| Formula | Space group | Case | Method | Remark | Result | expt. |
|---|---|---|---|---|---|---|
| mullite-type Bi₂Ga₂Al₂O₉ | - | - | GGA-PBE | doubtful: it includes the strain energy of another functional's geometry | formation energy -1.96 eV/atom | - |
| Pt₅Te₄ | P2₁/c | in the unit cell of Pt₅Se₄ | r²SCAN | - | nearest-neighbor distance averaged over all atoms 2.480 Å; ⟨d⟩ from the Te site to its 4 NNs 2.515 Å | - |
| Hg₅S₃Te₂ | I4̄m2 | - | Stillinger-Weber (force field) | - | elastic constant C44 22.66 GPa; isotropic Poisson ratio (VRH) 0.357; polycrystalline P-wave velocity 3.089 km/s; shear sound speed (polycrystalline) 1.455 km/s; Debye temperature derived from elastic moduli 160.1 K | - |
| NaLaSn₂O₆ | I4̄2m | - | WC | - | calculated direct gap E_g,dir 1.511 eV | - |
| Au₄WO₄ | I4/mmm | - | DFT-LDA | - | mean atomic volume 14.9 A^3/atom | - |
| Ti₃W₃Al₂C₄ | P3̄m1 | -1.5% isotropic strain within the (101̄0) plane | PET-MAD-S 1.6 (machine-learned potential) | - | ΔE vs. the undeformed cell 6.618 meV atom⁻¹; mean in-plane normal stress in the tension-positive convention -5.784 GPa | - |
| GeSi₃ | P3m1 | external pressure of 0.5 GPa | GFN1-xTB (tight binding) | - | softest optical mode frequency at q = 0 (negative if unstable) 75.49 cm⁻¹ | - |
| InGaPSb | R3m | (0001) in-plane biaxial strain of -1.5%, no out-of-plane cell relaxation | PET-OMAD-S (machine-learned potential) | without LO-TO splitting | highest Γ-point phonon frequency 339 cm⁻¹ | - |
| rhombohedral SbI3 | R-3 | - | PET-MAD-S 1.6+D3(BJ) (machine-learned potential) | - | mean atomic volume 40.8 A^3/atom | volume = 42.20 Å³/atom (diffraction) |
| CuCoSeTe | R3m | - | PET-OMat-S (machine-learned potential) | - | formation energy 0.00 eV/atom | - |
| SrMnTiSe₄ | Imma | - | PET-OMat-S (machine-learned potential) | - | softest optical mode frequency at q = 0 (negative if unstable) -81.84 cm⁻¹ | - |
| ScNbVMo | Pm | - | PET-OMAD-S (machine-learned potential) | - | mean atomic volume 16.4 A^3/atom | - |
| CaZn₃S₄ | Amm2 | - | mBJ | - | calculated energy gap 3.61 eV | - |
| HgY | Pm-3m | on the lattice of MgY | MACE-MPA-0 (machine-learned potential) | - | G_Hill 19.37 GPa; Hill Young's modulus E_H 50.90 GPa; elastic constant C11 66.54 GPa; elastic constant C12 35.04 GPa; elastic constant C44 22.24 GPa; isotropic Poisson ratio (VRH) 0.314 | - |
| TiO₂ (titanium dioxide) | P3₂21 | +1.6% isotropic strain within the (0001) plane | GGA-PBE | - | ΔE vs. the undeformed cell 2.118 meV atom⁻¹; mean in-plane normal stress in the tension-positive convention 1.114 GPa | - |
| WMo | Cmmm | +1.5% isotropic strain within the (010) plane | GGA-PBE | doubtful | ΔE vs. the undeformed cell 9.286 meV atom⁻¹ | - |